Computed values

crystal  space group  case  functional  calculated smallest valence-to-conduction band gap at the same k-point [eV]  measured
AlGaSe<sub>3</sub>  R3c  with the lattice vectors of GaAlS<sub>3</sub>  revM06  3.759  -
In<sub>2</sub>AgAuO<sub>4</sub>  P-6m2  external pressure of 4 GPa  HISS  3.319  -
SnTi<sub>2</sub>Sr<sub>3</sub>O<sub>9</sub>  P-3m1  -  mTASK  3.780  -
ZnCa<sub>2</sub>O<sub>3</sub>  Immm  with the lattice vectors of Sr<sub>2</sub>ZnO<sub>3</sub>  PBEsol  1.588  -
HgCdZn<sub>2</sub>S<sub>3</sub>Se  Pm  (001) in-plane biaxial strain of +1.2%  GW (G0W0@HSE06)  1.822  -
sphalerite zinc telluride  -  -  PBEsol  1.237  band gap 2.3 eV (bulk)
tantalum pentoxide  C2/m  (100) in-plane biaxial strain of +2%  HSE06  4.313  unstrained Ta2O5 (Amm2): band gap 4.0 eV (powder, diffuse reflectance)
SnZn<sub>2</sub>GeP<sub>4</sub>  I-4  +2.4% shear, axes [100] and [001]  HSE06  1.908  -